We ran DFT (r2SCAN) on a Ru_{Mg} center in MgC2 (magnesium carbide) (P4_2/mnm, tetragonal) (with 25% ruthenium) (remark: doubtful: the moment doesn't fit the electron count, so bands are partly filled on this k-mesh) and found that its computed gap between the highest occupied and lowest unoccupied levels is 0.000 eV. We ran DFT (r2SCAN) on a W_{Mo} center (site 1 of 3) in intermetallic TiMo3Al12 (Cm, monoclinic) (1 out of 6) and found that its unit cell dimension a is 16.51 Å, its unit cell dimension b is 3.597 Å, its c-axis lattice parameter is 8.381 Å, its doped-site bond distance d_avg, averaged over the 11 nearest neighbours is 2.760 Å and its volume change per atom is -0.035 %. We ran mBJ on a Na_{Zr} center in t-ZrO2 (1 out of 8) and found that its total spin magnetic moment of the cell is 3 Bohr magnetons and its max. atomic spin moment m_s is 0.493 Bohr magnetons. When an Er_{Sc} center in wolframite-type NbScO4 (P2/c, monoclinic) (1 out of 4) is calculated with DFT (PBEsol), the ΔE_sub is 0.44 eV. We ran DFT-LDA on an Al_{Zn} center in intermetallic AgZnGa (I4mm, tetragonal) (1 out of 9) (remark: doubtful: it includes the strain energy of another functional's geometry) and found that its ΔE_sub is 0.04 eV. When OsCsNO3 (Pnma, orthorhombic) is calculated with hybrid DFT (HSE06), the average volume per atom is 21.8 Å3/atom. When it is measured, the volume is 20.53 Å³/atom (diffraction). When LaSbO4 (C2/c, monoclinic) is calculated with DFT (PBEsol), the average electron effective mass is 0.44 mₑ. When the (0001) surface of Fe2Co2Al (R-3m) (12.3 Å film) is calculated with TM (remark: doubtful: it includes the strain energy of another functional's geometry), the surface energy is 3.14 J/m2. We ran DFT-LDA on a Bi_{P} center in CdGeP2 chalcopyrite (1 out of 16) (remark: doubtful: it includes the strain energy of another functional's geometry) and found that its ΔE_sub is 1.15 eV. We ran PET-OMat-S (machine-learned potential) on Pb5STe4 (R-3m, rhombohedral) and found that its ΔH_f is -0.43 eV per atom. We ran DFT-LDA on an Al_{Ge} center (10-fold site) in Ti3HfGe2Si6 (C2, monoclinic) (1 out of 6) (remark: doubtful: it includes the strain energy of another functional's geometry) and found that its ΔE_sub is 0.24 eV. When the (100) facet of Sr2CoWO6 (strontium cobalt tungsten oxide) (I4/m, tetragonal) (d_slab = 5.5 Å) is calculated with DFT-LDA (remark: not the ground state), the magnetization M is 0.30 μB per atom. When the (001) facet of AuSnSb (gold tin antimonide) (Pbca, orthorhombic) (d_slab = 6.6 Å) is calculated with DFT (PBEsol), the work function is 4.53 eV. When the (10-11) surface of Fe3SnGe (R-3m) (12.7 Å film) is calculated with DFT (r2SCAN) (remark: doubtful), the work function is 4.61 eV. When the (100) facet of Sr3BiS4 (strontium bismuth sulfide) (I4/mmm, tetragonal) (d_slab = 9.0 Å) is calculated with DFT (r2SCAN) (remark: doubtful), the work function is 2.59 eV. When the (11-20) facet of SrLaPt2As2 (strontium lanthanum platinum arsenide) (P-3m1, trigonal) (d_slab = 6.4 Å) is calculated with DFT (PBEsol), the surface energy is 1.21 J/m2. When Sr2Ba2Ge2AsSe7 (P1, triclinic) (close dopant pair) is calculated with hybrid DFT (HSE06) (remark: doubtful: the reference from which the result counts may be unsound), the E_int of the pair (< 0 for attraction) is -1.125 eV. We ran DFT (r2SCAN) on a Sb_{As} center in ZnCa2NAs (P4/mmm, tetragonal) (1 out of 6) and found that its ΔE_sub is 0.44 eV. When a Si_{P} center in In2PSb (P3m1, trigonal) (1 out of 9) is calculated with hybrid DFT (HSE06), the electronic density of states near the Fermi level (within about 0.4 eV) is 0.123 states/eV per atom. When a Se_{N} center in Ti2InN (titanium indium nitride) (P6_3/mmc, hexagonal) (1 out of 8) is calculated with N12, the ΔE_sub is 3.44 eV. We ran DFT (PBEsol) on TiNi martensite and found that its smallest interatomic separation is 2.511 Å. We ran hybrid DFT (HSE06) on the (100) facet of FrRb4H5 (francium rubidium hydride) (Immm, orthorhombic) (d_slab = 6.4 Å) and found that its electron affinity χ is 0.95 eV. When the (101) facet of Hf2MoSi2 (hafnium molybdenum silicide) (P4/mbm, tetragonal) (d_slab = 11.4 Å) is calculated with MACE-MPA-0 (machine-learned potential), the surface energy is 2.39 J/m2. When a Bi_{As} center in Ca5As4P4 (C2/m, monoclinic) (1 out of 8) is calculated with DFT (r2SCAN), the unit cell dimension a is 7.095 Å, the unit cell dimension b is 12.32 Å, the c-axis lattice parameter is 7.690 Å, the average distance from the dopant site to its nearest neighbor is 2.587 Å and the volume change per atom is 2.657 %.